Calculated properties

## Fe3P (space group I-4)
PBE+U results
atomic volume: 14 A^3/atom

## Ni2VGa (space group Fm-3m)
vdW-DF2 results
atomic volume: 13 A^3/atom
observed: volume = 12.23 Å³/atom (diffraction)

## AlB2-type VB2
MACE-MPA-0 (a learned potential that was trained on PBE), at its own relaxed structure and not DFT's results
atomic volume: 8 A^3/atom
observed: volume = 7.82 Å³/atom (diffraction)

## CaIrO3 (space group Cmcm)
PBE+D3 results
ΔE_f: -1.7 eV per atom

## Hg3AsS4Br (space group P63mc)
HSE06, corrected for spin-orbit coupling results
ΔE_f: -0.3 eV per atom

## TiBe12 (space group I4/mmm)
PET-OMat, Reuss's bound at 300 K, on a structure that the potential relaxed and DFT didn't results
B_0: 112 GPa
observed: bulk modulus = 117 GPa

## fangite (Tl3AsS4)
HSE06 results
atomic volume: 30 A^3/atom
observed: volume = 27.39 Å³/atom (diffraction)

## monoclinic LaPO4
HSE06+D3 results
electronic part of the relative permittivity (ε_el): 3.20

## delafossite LaCuO2
RPBE results
NAC-corrected ω_max at Γ: 642 cm-1

## Ba4Ru3O10 (space group Cmce)
SCAN results
calculated band gap E_g: 0.5 eV

## rock-salt CdO
revPBE+D3 results
cell parameter a: 4.727 Å
observed: a = 4.695 Å (298 K)

## cubic CaTiO3 (space group Pm-3m)
LAK results
cell parameter a: 3.874 Å
observed: a = 3.897 Å (cubic perovskite, high-temperature phase, above 1634 K)

## tetragonal SrMoO4
r²SCANh results
calculated minimum direct energy gap: 5.08 eV

## B1 BaSe, cell and ions relaxed in r2SCAN+rVV10
PBEsol-1/2 results
calculated band gap E_g: 3.7 eV
observed: band gap = 3.6 eV

## BaTe4O9 (space group C2/c)
r2SCAN results
cell parameter a: 19.693 Å
cell length b: 4.550 Å
c-axis length: 23.294 Å
β: 113.13 °

## L12 TaRh3
MS2 results
total magnetic moment per atom: 0.0 μ_B/atom

## rock-salt GdN
r²SCAN0 results
calculated band gap E_g: 0.8 eV
observed: GdN (Fm-3m): band gap = 0.95 eV (film, 95 nm, optical absorption)

## Si
MS2 results
atomic volume: 20 A^3/atom
observed: volume = 20.02 Å³/atom (diffraction)

## LaCuOS (space group P4/nmm)
rev-vdW-DF2 results
atomic volume: 17 A^3/atom
observed: volume = 17.00 Å³/atom (diffraction)

## LaVI5O16 (space group P21/c)
revPBE+D3 results
local spin moment on V: 0.66 Bohr magnetons

## Nb5Ga3 (space group I4/mcm)
r²SCAN+rVV10 results
cell parameter a: 10.291 Å
c-axis length: 5.040 Å
observed: a = 10.306, c = 5.07 Å (W5Si3 type)

## Bi2MnTe4 (space group R-3m)
MS2 results
remark: without LO-TO splitting
highest-frequency Γ mode without LO–TO splitting: 153 cm-1

## rock-salt SrTe (space group Fm-3m)
r²SCAN+D4 results
stiffness matrix element C33: 86.2 GPa
stiffness matrix element C44: 16.4 GPa
stiffness matrix element C66: 16.4 GPa

## KTA (KTiO(AsO4))
PBE+D3 results
electronic part of the relative permittivity (ε_el): 3.80